DFT results

## lutetium dititanate in C2/m, No. 12
HSE06 results
calculated widest gap near the Fermi level: 5.615 eV
calculated gap between filled and empty levels: 5.615 eV

## WMoZr6N12 in Cm, No. 8
HSE06 results
volume: 12.3 Å³ per atom

## (100)-oriented In2AgAu6 surface in P4_2/mnm, No. 136, slab thickness = 17.8 Å
vdW-DF-cx results
work function: 4.37 eV

## Ga3InCu in P2_1/m, No. 11
HSE06 results
remark: doubtful: it includes the strain energy of another functional's geometry
energy of formation: 0.00 eV per atom

## (001)-oriented WUC2 surface in Pnma, No. 62, slab thickness = 11.0 Å
PET-OMat-S (machine-learned potential) results
surface energy: 2.78 J/m²

## Al3CuNi2 in P4/mmm, No. 123
mTASK results
density of states within about 0.2 eV of the Fermi level: 0.290 states/eV per atom

## ScNa2SbSe4 in P2/m, No. 10, Sn atom occupying a Sb lattice site (Sn_Sb), 1 in every 4 substituted
rVV10 results
remark: doubtful
net spin moment of the cell: 0.007 μB
largest spin moment on one atom: 0.001 μB

## (100)-oriented ZnPt5Sc2 surface in Pbam, No. 55, slab thickness = 8.3 Å
WC results
calculated band gap: 0.00 eV

## Ta4RhCo in P4/mcc, Al substituting for Co, 1 in 4
r²SCAN results
substitution energy: 0.55 eV

## AuCs3Ge4 in Pmmn, No. 59
PBEsol results
volume: 35.1 Å³ per atom
experiment: volume 35.69 Å³/atom (diffraction)

## HgIn2PbICl3 in Cm
LDA results
remark: doubtful: it includes the strain energy of another functional's geometry
energy of mixing from HgIn2PbCl4 and HgIn2PbI4 in the C2/m structure: 6.480 meV/atom

## RbCsHCl in R3m, No. 160
PBEsol results
volume: 33.4 Å³ per atom

## (101)-oriented FePdOTe surface in P4/nmm, No. 129, slab thickness = 10.5 Å
PBEsol+DMFT results
remark: doubtful: the cells may differ in a second way, such as a distortion that only some of them made, so their differences needn't come from the stated change
largest lasting moment of a d shell in the paramagnet: 3.664 μB
largest instantaneous moment of a d shell: 3.711 μB

## Ni2RhFe in I4/mmm, No. 139
r²SCAN results
lowest optical phonon at the zone centre (negative if imaginary): 177.4 cm⁻¹

## (010)-oriented AgPd5Ca6 surface in Cmmm, No. 65, slab thickness = 22.3 Å
PBEsol results
remark: doubtful
density of states within about 0.2 eV of the Fermi level: 0.297 states/eV per atom

## SnRbKI6 in Pc, No. 7
PBEsol results
remark: doubtful
hole mass (harmonic mean over directions): 1.533 m_e